Calculated properties

Q: What does r2SCAN meta-GGA give for Au1 Mn1 Sn1 (F-43m, no. 216)?
A: The volume is 21.3 Å³/atom.

Q: What does HSE06+D3 give for lithium metaarsenate (R3c, no. 161) (nonmagnetic calculation)?
A: The volume is 8.2 Å³/atom.
Experimentally, LiAsO3 (R-3) has a volume of 9.48 Å³/atom (diffraction).

Q: What does r2SCAN+U+rVV10 give for Ge1 O8 Ti3 (Cmmm, no. 65)?
A: The volume is 10.1 Å³/atom.

Task: estimate the r2SCAN meta-GGA result for B1 C1 La2 (C2/m, no. 12).
Answer: volume 24.2 Å³/atom

Q: What does r2SCAN meta-GGA give for Ga1 O3 Si1 (P2_1, no. 4)?
A: The volume is 14.8 Å³/atom.

Task: estimate the r2SCAN meta-GGA result for Eu1 O4 Y2 (Fd-3m, no. 227).
Answer: volume 16.5 Å³/atom

Task: estimate the r2SCAN meta-GGA result for Ba3 Mg2 O14 Si4 Sr1 (Cm, no. 8).
Answer: volume 14.9 Å³/atom

Q: What does HSEsol give for Cd1 Cu2 S3 Se1 Sn1 (Cm, no. 8)?
A: The volume is 21.5 Å³/atom.

Task: estimate the r2SCAN meta-GGA result for Hf2 Sc1 Sn1 (Cmcm, no. 63).
Answer: volume 21.8 Å³/atom

Task: estimate the r2SCAN+rVV10 result for O4 Sn2 Ti1 (P4_2/mbc, no. 135).
Answer: volume 15.2 Å³/atom

Q: What does HSE06 hybrid DFT give for rock-salt BaS (Fm-3m)?
A: The volume is 32.9 Å³/atom.
Experimentally, it has a volume of 32.58 Å³/atom (diffraction).

Task: estimate the r2SCAN meta-GGA result for Rh3 Sc2 Zn1 (P-3m1, no. 164).
Answer: volume 15.3 Å³/atom

Task: estimate the r2SCAN meta-GGA result for Ag5 Mg1 Zn4 (P4/mmm, no. 123).
Answer: volume 16.0 Å³/atom

Q: What does HSE06+D3 give for Bi4 S1 Te5 (R-3m, no. 166)?
A: The volume is 30.9 Å³/atom.

Task: estimate the r2SCAN meta-GGA result for B1 Rh3 Zr1 (Pm-3m, no. 221).
Answer: volume 13.9 Å³/atom

Task: estimate the r2SCAN meta-GGA result for Bi2 Ca1 O6 (P-31m, no. 162).
Answer: volume 14.7 Å³/atom

Task: estimate the r2SCAN+rVV10 result for Ca1 Cd7 Te8 (F-43m, no. 216).
Answer: volume 35.7 Å³/atom

Q: What does r2SCAN+U give for O4 W1 Zn2 (C2/c, no. 15)?
A: The volume is 13.4 Å³/atom.

Q: What does r2SCAN meta-GGA give for La4Ga2O9 cuspidine?
A: The volume is 16.3 Å³/atom.
Measurements on it find a volume of 16.34 Å³/atom (diffraction).

Task: estimate the r2SCAN meta-GGA result for Ag1 Al3 P2 Te2 (P-4m2, no. 115).
Answer: volume 25.2 Å³/atom

Task: estimate the r2SCAN meta-GGA result for Al5 Mn4 Ru1 (Pmmm, no. 47).
Answer: volume 13.7 Å³/atom

Q: What does r2SCANh give for Cr1 Cu1 O6 Sb1 (P4_2nm, no. 102)?
A: The volume is 10.1 Å³/atom.

Q: What does r2SCAN meta-GGA give for O1 Ru1 Zr6 (R-3, no. 148)?
A: The volume is 20.3 Å³/atom.

Q: What does r2SCAN meta-GGA give for C1 V3 (P6_322, no. 182)?
A: The volume is 11.7 Å³/atom.